Simulation summary

formula	symmetry	measured	functional	shear modulus [GPa]	elastic modulus (E) [GPa]	Poisson's ratio ν	ρ [g/cm3]	bulk modulus under hydrostatic loading [GPa]	universal anisotropy index A^U
Cs2Li2GeO4	P-1, No. 2	-	r²SCAN	20.2	51.7	0.28	4.59	36.2	1.5
SrTa2O3(PO4)2	R-3m, No. 166	-	r²SCAN	58.7	146	0.24	5.12	88.3	1.0
Sr3Bi2O	Cmcm, No. 63	-	r2SCAN+rVV10	22.8	57.2	0.25	6.32	38.5	0.31
Zn2TiO4	Imma, No. 74	Zn2TiO4 (alloy, Fd-3m): bulk modulus 162 GPa (synchrotron XRD in a diamond-anvil cell); Zn2TiO4 (spinel, Fd-3m): density 5.32 g/cm³ (X-ray density)	r²SCAN	65.2	174	0.34	5.34	176	0.85
NbRuCu4	F-43m, No. 216	-	r²SCAN	80.0	213	0.33	9.83	212	0.22
Li3PrBi2	P-3m1	-	r²SCAN	30.2	72.5	0.20	6.68	39.9	1.1
Y2ScIn3Te6	C2/m, No. 12	-	r2SCAN+rVV10	22.6	55.4	0.23	5.72	34.1	1.4
B2 YbZn	Pm-3m, No. 221	-	r²SCAN	32.6	80.0	0.23	8.89	49.1	0.79
ordered Mg2PdGa0.5Al0.5	P-6m2, No. 187	-	r²SCAN	44.8	113	0.27	4.69	77.9	0.15
Mg8PtZn2	C2/m, No. 12	-	r²SCAN	30.3	76.0	0.25	4.07	50.8	0.90
ZnBeS2	R3m, No. 160	-	r²SCAN	46.8	119	0.27	3.39	85.8	0.57
full-Heusler Mn2VSi	-	-	r²SCAN	144	363	0.26	7.03	255	0.18